{"formula": "HgHfI6", "sg": "R-3", "xc": "SevenNet-0+D3(BJ) (machine-learned potential)", "remark": "without LO-TO splitting", "highest zone-center phonon frequency [cm⁻¹]": 134}
{"formula": "SeO3", "sg": "P6322", "xc": "GGA-PBEsol", "remark": "without LO-TO splitting", "highest zone-center phonon frequency [cm⁻¹]": 588}
{"formula": "AuBO2", "sg": "Fmmm, no. 69", "xc": "r²SCAN", "remark": "without LO-TO splitting", "highest zone-center phonon frequency [cm⁻¹]": 1205}
{"formula": "ordered CdSe0.2Te0.8", "sg": "R3m, no. 160", "xc": "PET-OMat-S (machine-learned potential)", "remark": "without LO-TO splitting", "highest zone-center phonon frequency [cm⁻¹]": 172}
{"formula": "Sc3In3GaN7", "sg": "R3m, no. 160", "case": "-0.5% isotropic strain within the (0001) plane", "xc": "GGA-PBEsol", "remark": "without LO-TO splitting", "highest zone-center phonon frequency [cm⁻¹]": 641}
{"formula": "NaHf2N3", "sg": "P-3m1, no. 164", "case": "+0.5% isotropic strain within the (0001) plane", "xc": "vdW-DF3-opt2", "remark": "without LO-TO splitting", "highest zone-center phonon frequency [cm⁻¹]": 628}
{"formula": "CaAgZnAl2", "sg": "Imm2, no. 44", "xc": "PET-MAD-S 1.6 (machine-learned potential)", "remark": "without LO-TO splitting", "highest zone-center phonon frequency [cm⁻¹]": 323}
{"formula": "zinc hexafluorostannate", "sg": "P312, no. 149", "xc": "GGA-PBEsol", "remark": "without LO-TO splitting", "highest zone-center phonon frequency [cm⁻¹]": 579}
{"formula": "ordered Zr0.5Hf0.5Zn2", "sg": "F-43m, no. 216", "xc": "r²SCAN", "remark": "without LO-TO splitting", "highest zone-center phonon frequency [cm⁻¹]": 275}
{"formula": "In5N2P2As", "sg": "Imm2, no. 44", "xc": "GGA-PBEsol", "remark": "without LO-TO splitting", "highest zone-center phonon frequency [cm⁻¹]": 473}
{"formula": "TiFe4Pd", "sg": "F-43m", "xc": "r²SCAN", "remark": "doubtful; without LO-TO splitting", "highest zone-center phonon frequency [cm⁻¹]": 406}
{"formula": "sodium yttrium oxide", "sg": "P6_3/mmc, no. 194", "xc": "DFT-LDA", "remark": "without LO-TO splitting", "highest zone-center phonon frequency [cm⁻¹]": 532}
{"formula": "antiperovskite tetramanganese nitride", "sg": "Pm-3m, no. 221", "case": "pressurized to 6 GPa", "xc": "HSE", "remark": "without LO-TO splitting", "highest zone-center phonon frequency [cm⁻¹]": 605}
{"formula": "RbMgSbI6", "sg": "P312, no. 149", "xc": "HSE", "remark": "without LO-TO splitting", "highest zone-center phonon frequency [cm⁻¹]": 209}
{"formula": "CdSc2S4", "sg": "P-42m, no. 111", "xc": "HSE03", "remark": "without LO-TO splitting", "highest zone-center phonon frequency [cm⁻¹]": 346}
{"formula": "CdAs2", "sg": "I4122", "case": "-4.5% biaxial strain in the (110) plane", "xc": "optPBE-vdW", "remark": "without LO-TO splitting", "highest zone-center phonon frequency [cm⁻¹]": 247}
{"formula": "CuHg2ScSe4", "sg": "I-4, no. 82", "xc": "SevenNet-l3i5 (machine-learned potential)", "remark": "without LO-TO splitting", "highest zone-center phonon frequency [cm⁻¹]": 233}
{"formula": "Cd2HgZn3O6", "sg": "P3m1, no. 156", "case": "same cell size and shape as Mg2HgZn3O6", "xc": "MACE-MPA-0 (machine-learned potential)", "remark": "without LO-TO splitting", "highest zone-center phonon frequency [cm⁻¹]": 629}
{"formula": "SnInAsSe", "sg": "P3m1, no. 156", "xc": "rev-vdW-DF2", "remark": "without LO-TO splitting", "highest zone-center phonon frequency [cm⁻¹]": 217}
{"formula": "HfZr5Rh4Cu2", "sg": "I4mm", "xc": "r²SCAN", "remark": "without LO-TO splitting", "highest zone-center phonon frequency [cm⁻¹]": 209}
{"formula": "SrPt3Ga2", "sg": "P6/mmm, no. 191", "xc": "GGA-PBEsol", "remark": "without LO-TO splitting", "highest zone-center phonon frequency [cm⁻¹]": 243}
{"formula": "indium(III) phosphide", "case": "-1% isotropic strain within the (110) plane", "experiment": "unstrained InP (zinc blende, F-43m): highest zone-centre phonon 305 cm⁻¹ (single crystal, 300 K, Raman scattering)", "xc": "GGA-PBEsol", "remark": "without LO-TO splitting", "highest zone-center phonon frequency [cm⁻¹]": 302}
{"formula": "cubic titanium trialuminide", "case": "+0.5% axial strain in the [110] direction", "xc": "DFT-LDA", "remark": "without LO-TO splitting", "highest zone-center phonon frequency [cm⁻¹]": 357}
{"formula": "Zr3InC", "sg": "Pm-3m, no. 221", "xc": "HSE", "remark": "without LO-TO splitting", "highest zone-center phonon frequency [cm⁻¹]": 573}
{"formula": "LiSrAs", "sg": "P4/nmm", "xc": "PET-OMat-S (machine-learned potential)", "remark": "without LO-TO splitting", "highest zone-center phonon frequency [cm⁻¹]": 381}
{"formula": "HfRhAu2", "sg": "P4/mmm, no. 123", "xc": "r²SCAN", "remark": "without LO-TO splitting", "highest zone-center phonon frequency [cm⁻¹]": 176}
{"formula": "ordered ZnS0.75Te0.25", "sg": "R3m, no. 160", "case": "-3% axial strain in the [0001] direction", "xc": "GGA-PBEsol", "remark": "without LO-TO splitting", "highest zone-center phonon frequency [cm⁻¹]": 344}
{"formula": "Ru2Pt3", "sg": "R-3m, no. 166", "case": "+0.8% isotropic strain within the (0001) plane", "xc": "GGA-PBEsol", "remark": "without LO-TO splitting", "highest zone-center phonon frequency [cm⁻¹]": 269}
{"formula": "Sb2Ti4O11", "sg": "C2/m, no. 12", "xc": "r²SCAN", "remark": "without LO-TO splitting", "highest zone-center phonon frequency [cm⁻¹]": 925}
{"formula": "AlAsGeSe", "sg": "P3m1, no. 156", "xc": "rVV10", "remark": "without LO-TO splitting", "highest zone-center phonon frequency [cm⁻¹]": 389}
{"formula": "NaLiAu2Pb2Te4", "sg": "P2, no. 3", "xc": "HSE", "remark": "without LO-TO splitting", "highest zone-center phonon frequency [cm⁻¹]": 199}
{"formula": "MgInCu3Ag", "sg": "R3m, no. 160", "xc": "PET-OMAD-S (machine-learned potential)", "remark": "without LO-TO splitting", "highest zone-center phonon frequency [cm⁻¹]": 290}